## TiWTa2Ge4Si4 (space group C222)
PET-OMAD-S (machine-learned potential) results
bulk modulus K: 165 GPa

## InGaBAl3P6 (space group Cm)
PET-OMat-S (machine-learned potential) results
bulk modulus K: 82 GPa

## Y2Sc2Si3 (space group P-6m2)
DFT-PBEsol results
bulk modulus K: 66 GPa

## 2H-GaAs
DFT-PBEsol results
bulk modulus K: 71 GPa
experiment: GaAs (F-43m): bulk modulus = 74.8 GPa

## In3Al3Ga2As8 (space group Pm)
PET-OMAD-S (machine-learned potential) results
bulk modulus K: 61 GPa

## Zr2SnGeO8 (space group I-42m)
DFT-PBE results
bulk modulus K: 185 GPa

## NaH (space group Fm-3m)
DFT-PBEsol results
bulk modulus K: 25 GPa
experiment: bulk modulus = 19 GPa (NaCl)

## WRuN (space group P4/nmm)
DFT-PBEsol results
bulk modulus K: 357 GPa

## ordered Sb2Se1.25S1.75 (space group Pm)
PET-MAD-S 1.6+D3(BJ) (machine-learned potential) results
bulk modulus K: 23 GPa

## ScHf2Zr2AlN2 (space group P3m1)
SevenNet-l3i5 (machine-learned potential) results
bulk modulus K: 130 GPa

## Pb2PF (space group R-3m)
PET-MAD-S 1.6 (machine-learned potential) results
bulk modulus K: 48 GPa

## Ge3STe2 (space group Cm)
SevenNet-0 (machine-learned potential) results
remark: doubtful: it relaxed to a cell whose proportions differ from the given one's by over 8%
bulk modulus K: 24 GPa

## CoRu3Si8 (space group Pm-3m)
DFT (LDA) results
bulk modulus K: 191 GPa

## AlPb3 (space group Pm-3m)
LAK results
bulk modulus K: 34 GPa

## ordered Ga1.5Al0.5O3 (space group R3)
MACE-MPA-0 (machine-learned potential) results
bulk modulus K: 211 GPa

## Bi2FeRuO6 (space group R3)
PET-OMat-S (machine-learned potential) results
bulk modulus K: 104 GPa

## ordered Mg0.5Zn0.5F2 (space group Cmmm)
SevenNet-l3i5 (machine-learned potential) results
bulk modulus K: 94 GPa

## MgPbSSe (space group R3m)
DFT-PBE results
bulk modulus K: 57 GPa

## γ′-AlNi3 (space group Pm-3m)
MACE-MPA-0 (machine-learned potential) results
bulk modulus K: 160 GPa
experiment: bulk modulus = 174 GPa

## Cu2InGaO4 (space group P-3m1)
DFT-PBEsol results
bulk modulus K: 146 GPa

## Pb4SnTe4S (space group C2/m)
MACE-MPA-0 (machine-learned potential) results
bulk modulus K: 39 GPa

## Cs2Ca2Br5Cl (space group I4/mmm)
PET-OMat-S+D3(BJ) (machine-learned potential) results
bulk modulus K: 22 GPa

## Cd12S9TeSe2 (space group P31m)
Stillinger-Weber (force field) results
bulk modulus K: 58 GPa

## VW2Ge2Si4 (space group Fmmm)
DFT-PBE results
bulk modulus K: 190 GPa

## SrHfBi6 (space group P4/mmm)
PET-OMat-S (machine-learned potential) results
bulk modulus K: 48 GPa

## ordered W0.5Mo0.5Si2 (space group C2/m)
DFT-PBEsol results
bulk modulus K: 226 GPa

## Zn3CdO4 (space group Pm-3m)
DFT-r2SCAN results
bulk modulus K: 178 GPa

## CuAgIn2Se4 (space group I-4)
r²SCAN+rVV10 results
bulk modulus K: 60 GPa

## SbNbSe4 (space group P2/m)
PBE+D3(BJ) results
bulk modulus K: 39 GPa

## Ti2PtNiGe2 (space group R3m)
DFT-PBEsol results
bulk modulus K: 163 GPa

## Sc2InGaO6 (space group R3)
SevenNet-l3i5 (machine-learned potential) results
bulk modulus K: 168 GPa

## La2ScInO6 (space group P21/c)
SevenNet-0 (machine-learned potential) results
bulk modulus K: 141 GPa